Simulation summary

Crystal  Space group  Functional  Volume [Å³/atom]  observed
Ca2Ni2H5  P4/mmm, No. 123  r²SCAN  9.5  -
PrRhIn2  Cmcm, No. 63  r²SCAN  22.9  -
L21 Cu2ZrIn  -  r²SCAN  16.3  volume 16.15 Å³/atom (diffraction)
Ni4GeP  Pnma, No. 62  r²SCAN  11.4  -
2H-TaS2  P63/mmc, No. 194  r²SCAN+D4  19.8  volume 19.18 Å³/atom (diffraction)
ScAgIn2  P4/mmm  r²SCAN  21.0  -
Ba(OH)2·3H2O  Pnma, No. 62  r²SCAN  9.1  volume 9.28 Å³/atom (diffraction)
Mn8Ge  Fmmm, No. 69  r²SCAN  14.8  -
Sc10Pb4C3  I4/mmm, No. 139  r²SCAN  20.0  -
Sc3Rh5B2  P4/mbm, No. 127  r²SCAN  13.8  volume 13.68 Å³/atom (diffraction)
Fe3Rh3Ge2  Pmmm, No. 47  r²SCAN  13.3  -
Ca4Se3  R-3m, No. 166  optB86b-vdW  28.3  -
4Hb-TaSe2  P63/mmc, No. 194  optB88-vdW  22.3  volume 21.67 Å³/atom (diffraction)
HfZrO4  P21212, No. 18  HSE06  12.3  -
Ac3VN5  I4/mcm, No. 140  r²SCAN  16.5  -
MnNb2O6  Pbcn, No. 60  r²SCAN+U  11.8  volume 11.73 Å³/atom (diffraction)
NaMnVO4  Pnma, No. 62  r²SCAN+rVV10  12.0  volume 12.49 Å³/atom (293 K, diffraction)
IrIn3  P42/mnm, No. 136  r²SCAN+rVV10  22.2  -
Ca4HgSe5  R3m  r²SCAN+rVV10  33.6  -
Ca2CdP2  Cmc21, No. 36  r²SCAN  23.7  volume 23.95 Å³/atom (296 K, diffraction)
PrIr3B2  P6/mmm, No. 191  r²SCAN  13.8  volume 13.60 Å³/atom (diffraction)
BiCu3Se4  I-42m, No. 121  HSE06  23.6  -
Ti5Sn5O14  P1, No. 1  PBEsol  13.7  -
U2Al  C2/m, No. 12  r²SCAN  20.6  -